When the (0001) surface of Pt2Au [P-3m1] (7.0 Å film) is calculated with r2SCAN meta-GGA, the surface energy σ is 1.53 J/m^2.

We ran DFT-LDA on a substitutional Ga impurity at the Pt site in L12 Pt3Ag (8.33% Ga) and found that its near-Fermi-level density of states (DOS, window half-width ≈ 0.4 eV) is 0.844 states/eV per atom.

When Al1 Ge1 Mn1 [Pnma] is calculated with r2SCAN meta-GGA, the average volume per atom is 12.8 Å^3/atom. In the lab, Al1 Ge1 Mn1 (P4/nmm) shows a volume of 15.15 Å³/atom (diffraction).

When a substitutional In impurity at the Al site (site 3 of 5) in Al3 Ti1 [I4/mmm] (4.17% In) is calculated with HISS, the near-Fermi-level density of states (DOS, window half-width ≈ 0.4 eV) is 0.274 states/eV per atom.